Simulation summary

r²SCAN gives the titanium aluminum nitride TiAlN2 (P3m1) a calculated band gap of 0.00 eV.

BEEF-vdW gives WMoSSe2Te (P3m1) (+2% biaxial strain in the (0001) plane, other dimensions held) an energy relative to the unstrained cell of 9.796 meV/atom and a mean in-plane stress, positive in tension of 3.475 GPa.

r2SCAN+D3(BJ)+SOC predicts that Zr6SiP2 (P-62m) has an energy of formation of -1.09 eV per atom.

HSE06+D3(BJ) gives the vanadium titanium tungsten sulfide V2TiWS8 (Pmm2) a net moment of 0.15 μB per atom.

SCAN predicts that Ba2GeO4 (Ama2) has a mean electron mass of 0.41 electron masses.

DD-r2SCANH gives C22H12N2O2S (P-1) (at 1.5 GPa) a calculated band gap of 2.13 eV.

HSE predicts that SrPb2SnTe3S (Pm) (-1% uniaxial strain along [100]) has a calculated band gap of 1.07 eV.

BEEF-vdW gives zinc diphosphide (R3m) a volume of 16.6 Å³ per atom. Measurements on ZnP2 (P41212) find a volume of 19.99 Å³/atom (diffraction).